Simulation summary

Experiment gives AlTaO4 (C2/m) at ambient pressure a volume of 11.73 Å³/atom (diffraction). AlTaO4 (P-4m2) (at 4.5 GPa) was studied in PET-OMat-S (machine-learned potential), where its cell volume per atom equals 9.9 A^3/atom.
Within DFT (PBEsol), CrVCN (P4/mmm) (on the lattice of CrTiCN) is found to have an average distance from each atom to its closest neighbor of 2.052 Å and an avg. NN distance at the V site (6 neighbors) of 2.071 Å.
Measurements on Fe0.5Ni0.5 (alloy, Fm-3m) find a saturation moment per atom of 1.69 μB (experimental value quoted from Swartzendruber et al.). NiFe (Pm-3m) was studied in r2SCAN meta-GGA, where its net spin moment equals 1.84 Bohr magnetons per atom.
MgAlSi (#129) (on the lattice of NaAlSi) was studied in DFT (PBEsol), where its near-Fermi-level density of states (DOS, window half-width ≈ 0.2 eV) equals 0.380 states/eV per atom.
Within DFT (PBEsol), In3Sn2 (Fmmm) (+1.6% biaxial strain in the (001) plane) is found to have a first-shell Sn bond distance (max.) of 3.441 Å and an out-of-plane strain ε⊥ for the (001) orientation of -2.341 %.
Within HSEsol, alpha-MnS (Fm-3m) (remark: not the ground state) is found to have a net spin moment of 2.50 Bohr magnetons per atom.
As measured, PtGe (Pnma) has a volume of 16.14 Å³/atom (diffraction). Within PW91, PtGe (P213) is found to have a cell volume per atom of 16.8 A^3/atom.
Within rSCAN, Ga7AlSb8 (#115) is found to have a mh* (harmonic average over directions) of 0.081 m₀.